CuSn2ZnO4 (No. 129)
functional: r²SCAN+D3(BJ)
DOS within ~0.4 eV of E_F: 0.181 states/eV per atom
spin polarization P close to the Fermi level: -15.02 %

double perovskite Ba2LaIrO6 (No. 148), under biaxial strain of -1.2% in the (0001) plane
functional: HSE06
total magnetic moment per atom: 0.20 μB/atom

Ba3PtCrO6 (No. 15)
functional: PBE+U
formation energy per atom: -2.39 eV atom⁻¹

AuPd4 (No. 166)
functional: EAM (force field)
lowest zone-center optical phonon frequency (negative if imaginary): 42.03 cm⁻¹

NiSe (P42/mmc), +1.5% uniaxial strain along [001]
functional: r²SCAN
lowest zone-center optical phonon frequency (negative if imaginary): 131.2 cm⁻¹

sphalerite zinc telluride
functional: PBE
a-axis lattice constant: 6.180 Å
density: 5.430 g/cm3
mean NN distance: 2.676 Å
minimum first-shell distance around Te: 2.676 Å
largest Te–ligand distance in the first coordination shell: 2.676 Å
measured: a = 6.101 Å, density = 5.72 g/cm³

ZrNbMoN3 (No. 11)
functional: PBEsol
volume: 10.6 Å3/atom

GeSb2Se4, sheet
functional: rev-vdW-DF2
formation energy per atom: -0.20 eV atom⁻¹

NbRu11 (R32)
functional: GFN1-xTB (tight binding)
elastic stiffness constant C44: 132.4 GPa

Nb3Cr2N5 (No. 12), under biaxial strain of +3.6% in the (100) plane
functional: r²SCAN
DOS within ~0.2 eV of E_F: 0.480 states/eV per atom
spin polarization P close to the Fermi level: 20.30 %
highest spin moment of any atom: 2.509 μB

Li2PNbS6 (No. 146), [1-100] axis strained uniaxially by +2%
functional: PBE+D3(BJ)
calculated min. direct gap: 0.963 eV

rhombohedral Sb (R-3m)
functional: PBE+D3(BJ)
remark: doubtful
DOS within ~0.2 eV of E_F: 0.074 states/eV per atom

GeBiInTe4, atomically thin sheet
functional: PBEsol
remark: doubtful
E_vac − E_CBM: 5.20 eV

B1 scandium nitride
functional: PBEsol
volume: 11.1 Å3/atom
measured: volume = 11.46 Å³/atom (diffraction)

lithium gallium selenide (No. 31)
functional: PET-OMat-S+D3(BJ) (machine-learned potential)
volume: 22.9 Å3/atom
measured: LiGaSe2 (Pna21): volume = 22.98 Å³/atom (diffraction)

wurtzite CdSe (P63mc), -1.5% uniaxial strain along [11-20]
functional: MS2
calculated bandgap energy: 1.01 eV
measured: unstrained CdSe (P63mc): band gap = 1.8 eV (295 K)

Ga2AlP2As (P3m1)
functional: PET-OMAD-S (machine-learned potential)
K_0: 75 GPa

ordered AlP0.75As0.25 (No. 38)
functional: r²SCAN
lowest zone-center optical phonon frequency (negative if imaginary): 92.95 cm⁻¹
⟨ε_∞⟩: 7.534
long-wavelength refractive index n_∞ averaged over polarisation directions: 2.745

rutile nickel fluoride (No. 136)
functional: RPBE
remark: not the ground state
calculated bandgap energy: 0.78 eV
measured: band gap = 9.0 eV

Cd4HgS5 (P3m1)
functional: PBEsol
a-axis lattice constant: 4.138 Å
unit-cell edge length c: 33.66 Å
density: 5.393 g/cm3
mean NN distance: 2.529 Å
minimum first-shell distance around Hg: 2.541 Å
largest Hg–ligand distance in the first coordination shell: 2.548 Å
measured: Cd4HgS5 (phase not stated): density = 5.492 g/cm³ (orthorhombic, X-ray density from lattice parameters)

FeCo2 (C2/m), +3% biaxial strain in the (001) plane
functional: MEAM (force field)
energy difference ΔE with respect to the unstrained lattice: 8.889 meV per atom
half-trace of the in-plane stress tensor (compression negative): -2.110 GPa

1T-HfSe2 (P-3m1)
functional: PBEsol
remark: doubtful: it includes the strain energy of another functional's geometry
formation energy per atom: -1.33 eV atom⁻¹

Co3Cu (No. 123)
functional: PBEsol
a-axis lattice constant: 2.455 Å
unit-cell edge length c: 7.049 Å
density: 9.396 g/cm3
mean NN distance: 2.436 Å

ordered Sc0.75In0.25N (No. 12), under biaxial strain of -0.8% in the (100) plane
functional: SevenNet-l3i5+D3(BJ) (machine-learned potential)
volume: 11.5 Å3/atom

Sr2HgB2O6 (No. 166), under biaxial strain of -1% in the (0001) plane
functional: PBEsol
calculated bandgap energy: 1.55 eV

ordered In0.5Al0.5Sb (No. 156), sheared by +5.4% between the [11-20] and [0001] axes
functional: GW (G0W0 from LDA)
calculated bandgap energy: 0.70 eV

In2AlAs3 (No. 119), -3.6% (110) biaxial strain, out-of-plane dimension fixed
functional: PBE
remark: without LO-TO splitting
highest-frequency Γ mode without LO–TO splitting: 353 cm⁻¹

zinc-blende gallium arsenide, under biaxial strain of +3% in the (001) plane
functional: bond-order (force field)
energy difference ΔE with respect to the unstrained lattice: 15.02 meV per atom
half-trace of the in-plane stress tensor (compression negative): 3.444 GPa

LaYO3 (P3m1), +1.5% biaxial strain in the (10-10) plane
functional: r²SCAN
energy difference ΔE with respect to the unstrained lattice: 1.754 meV per atom
half-trace of the in-plane stress tensor (compression negative): 1.377 GPa

LaNbO4 (I41/a)
functional: rev-vdW-DF2
calculated bandgap energy: 4.12 eV
measured: LaNbO4 (monoclinic fergusonite, C2/c): band gap = 4.35 eV (powder, UV-vis diffuse reflectance)

Al3AsSb2 (No. 119)
functional: PBEsol
remark: doubtful
⟨ε_∞⟩: 11.63

MgCd2HgTe4 (No. 8), [001] axis strained uniaxially by +2.4%
functional: WC
average electron effective mass: 0.07 m_0